DFT results

compound	symmetry	case	lab value	functional	remark	result
WTaCN	No. 31	-	-	HSE06	doubtful: it includes the strain energy of another functional's geometry	E$_{f}$ -0.48 eV per atom
YAgO	P4/nmm	on the lattice of LaAgO	-	HSE06	-	computed band-gap energy 0.00 eV
ceria (cerium dioxide)	-	-	volume 13.18 Å³/atom (298 K, diffraction)	optPBE-vdW	-	atomic volume 13.7 Å^3/atom
NiRuSc$_{2}$	No. 123	pressure: 20 GPa	-	r2SCAN	doubtful	average DOS within approximately ±0.2 eV of the Fermi level 0.366 states/eV per atom; average v$_{F}$ 4.401 10⁵ m/s
MoW$_{2}$Ta$_{2}$	No. 107	-	-	LDA	-	average DOS within approximately ±0.2 eV of the Fermi level 0.489 states/eV per atom
Ga$_{3}$InAsSb$_{3}$	No. 6	-	-	PET-MAD-S 1.6 (machine-learned potential)	-	bulk modulus B$_{0}$ 49 GPa
RuCu5	R32	-	-	HSE12s+SOC	-	computed band-gap energy 0.00 eV
PtAgSb	No. 216	using the CuPtSb cell parameters	-	r2SCAN	doubtful	total EPC strength λ 1.784; average distance an electron travels between collisions at 300 K 2.546 nm
cubic perovskite NbBaO$_{3}$	No. 221	-	volume 13.18 Å³/atom (diffraction)	rMS-RPBEl	-	atomic volume 14.0 Å^3/atom
Cs3OI	Pm-3m	-	-	PBEsol+D4	-	E$_{f}$ -1.37 eV per atom
Cu$_{2}$SrGe	No. 166	-	-	r2SCAN	-	atomic volume 20.3 Å^3/atom
V$_{3}$Zr	No. 225	-	-	r2SCAN	-	frequency of the lowest Γ-point optical mode (negative values denote imaginary frequencies) 108.2 cm^-1
Cd$_{5}$S$_{3}$Se$_{2}$	No. 119	+2% axial strain along [001] at fixed cross-section	-	SevenNet-l3i5 (machine-learned potential)	-	strain energy per atom 2.071 meV per atom; longitudinal stress in uniaxial tension (+) or compression (−) 1.196 GPa
CuAl2-type NiTa$_{2}$	-	(100) in-plane biaxial strain of +1%	unstrained NiTa2 (I4/mcm): volume 15.55 Å³/atom (diffraction)	HSE06	-	atomic volume 15.6 Å^3/atom
MnGe$_{2}$SeTe$_{2}$	No. 156	-	-	r2SCAN50	not the ground state; doubtful: the k-mesh, or the interpolation on it, may be too coarse	computed band-gap energy 1.85 eV
PdBaO$_{3}$	No. 12	-	-	MACE-MPA-0 (machine-learned potential)	without LO-TO splitting	highest-frequency Γ mode without LO–TO splitting 536 cm^-1